First-principles data

| compound | space group | system | functional | remark | result | experiment |
|---|---|---|---|---|---|---|
| Nb2CSb MAX phase | P63/mmc | - | PBEsol | - | DOS within ~0.2 eV of E_F 0.559 states/eV per atom; VRH shear modulus G 81.21 GPa; VRH Young's modulus 213.2 GPa; elastic modulus C11 267.4 GPa; elastic modulus C12 132.3 GPa; elastic modulus C13 157.1 GPa | - |
| SiSn | Fm-3m, #225 | biaxially strained by +1.5% in the (001) plane | r2SCAN | without LO-TO splitting | highest optical phonon frequency at Γ 196 cm^-1 | - |
| ScGaAl2N4 | P-42m, #111 | - | SevenNet-0+D3(BJ) (machine-learned potential) | - | enthalpy of formation -1.3 eV per atom | - |
| CoPt3Al6 | P3m1, #156 | (0001) plane strained biaxially by +2.4%, remaining dimensions unchanged | LAK | - | DOS within ~0.2 eV of E_F 0.338 states/eV per atom | - |
| CdHg3Te4 | P-43m, #215 | - | PET-MAD-S 1.6 (machine-learned potential) | - | mean atomic volume 35 Å^3/atom | - |
| Cu2InGaO4 | P-3m1 | +0.5% uniaxial strain along [0001] | PBEsol | - | lowest Γ-point phonon frequency excluding acoustic modes (imaginary reported as negative) 43.42 cm^-1 | - |
| Cr4GeO8 | C2/m, #12 | - | PBE+U | - | mean atomic volume 12 Å^3/atom | - |
| Ge5C3 | P-43m, #215 | under uniaxial strain of +2% in the [001] direction, other dimensions fixed | B3LYP | - | calculated E_g (direct) 0.547 eV | - |
| Al4PAs3 | Cm, #8 | - | r2SCAN | - | mean atomic volume 22 Å^3/atom | - |
| Zr3TiSi4 | Pm, #6 | [010] axis strained uniaxially by -2% | r2SCAN | - | maximum distance from Si to its first-shell neighbors 2.977 Å; average strain perpendicular to the loading direction 0.588 % | - |
| PtNiAl2 | Pmn2_1, #31 | biaxially strained by -3% in the (100) plane | rSCAN | - | DOS within ~0.2 eV of E_F 0.305 states/eV per atom | - |
| Mg3CdO4 | Pm-3m, #221 | P = 1.5 GPa | PBEsol | - | mean atomic volume 11 Å^3/atom | - |
| GeSi3O8 | Cmmm, #65 | biaxially strained by +1.5% in the (010) plane | PBE | - | unit-cell parameter a 6.140 Å; b-axis length 6.076 Å; lattice constant c 5.577 Å; ρ 4.547 g/cm3; mean nearest-neighbour distance 1.807 Å; shortest Ge nearest-neighbour distance 1.896 Å | - |
| hafnium silicon telluride (HfSiTe) | P4/nmm, #129 | - | PBE+D3(BJ) | - | mean atomic volume 21 Å^3/atom | volume = 21.84 Å³/atom (diffraction) |
| Nb3Co2Ni2Si5 | Pmm2, #25 | - | MACE-MPA-0 (machine-learned potential) | - | VRH shear modulus G 52.93 GPa; VRH Young's modulus 143.4 GPa | - |
| GeSn3S5Se3 | Pm, #6 | biaxially strained by -0.8% in the (001) plane | PBE+D3(BJ) | - | energy difference ΔE with respect to the unstrained lattice 1.358 meV atom⁻¹; average in-plane stress (tensile positive) -1.160 GPa | - |
| MnFePd3Ni3 | Amm2 | - | PBE | - | enthalpy of formation -0.1 eV per atom | - |
| TaVO5 | I4mm, #107 | - | PW91 | - | mean atomic volume 17 Å^3/atom | TaVO5 (Pnma): volume = 16.19 Å³/atom (diffraction) |
| MgSnO2 | P4mm, #99 | - | PBE+D3(BJ) | - | reciprocal of the direction-averaged inverse hole effective mass 1.618 m_e | - |
| LaCo5 | Cccm, #66 | - | LDA | doubtful | total magnetic moment per atom 0.9 μB per atom | LaCo5 (CaCu5 type, P6/mmm): saturation moment per atom = 1.18 μB |
| silicon pyrophosphate (SiP2O7) | P6_3/m, #176 | (0001) plane strained biaxially by +2%, remaining dimensions unchanged | PBEsol | - | m_e* 0.54 m_e | - |
| KLiSe | P4/nmm, #129 | [100] axis strained uniaxially by -0.8% | PBE+D4 | - | static dielectric constant 8 | - |
| Sn3SiGe4 | P3m1, #156 | biaxially strained by -3.6% in the (11-20) plane | PBEsol | - | mean atomic volume 25 Å^3/atom | - |
| ScInN2 | R-3m, #166 | biaxially strained by -2.4% in the (0001) plane | PBEsol | - | lowest Γ-point phonon frequency excluding acoustic modes (imaginary reported as negative) 140.1 cm^-1 | - |
| W3Mo2N5 | Amm2 | -0.8% biaxial strain in the (100) plane | PBEsol | doubtful | energy difference ΔE with respect to the unstrained lattice 3.244 meV atom⁻¹ | - |
| CaMg2Bi2 | P-3m1 | +1% biaxial strain in the (0001) plane | PET-OMAD-S (machine-learned potential) | - | lowest Γ-point phonon frequency excluding acoustic modes (imaginary reported as negative) 56.58 cm^-1 | - |
| Si3C5 | - | sheet, strained +1.6% along both in-plane axes | r2SCAN | doubtful | VBM depth below vacuum 5.1 eV | - |
| InGaY2N4 | P-42m | - | PBE | - | K_0 119 GPa | - |
| TiTaAlC | P-3m1, #164 | (0001) plane strained biaxially by +3%, remaining dimensions unchanged | PBEsol | - | mean nearest-neighbour distance 2.349 Å; shortest Ta nearest-neighbour distance 2.190 Å; maximum distance from Ta to its first-shell neighbors 2.190 Å | - |
| PbCdGeS4 | I-4, #82 | - | PBEsol | - | unit-cell parameter a 6.554 Å; lattice constant c 8.858 Å; ρ 4.543 g/cm3; mean nearest-neighbour distance 2.358 Å; shortest Cd nearest-neighbour distance 2.517 Å; maximum distance from Cd to its first-shell neighbors 2.517 Å | - |
| Cd2PI | R3m, #160 | biaxially strained by -0.75% in the (0001) plane | mBJ | - | calculated E_g (direct) 0.911 eV | - |
| Sc2YInO6 | R3, #146 | (0001) plane strained biaxially by +1.5%, remaining dimensions unchanged | r2SCAN | - | m_e* 0.53 m_e | - |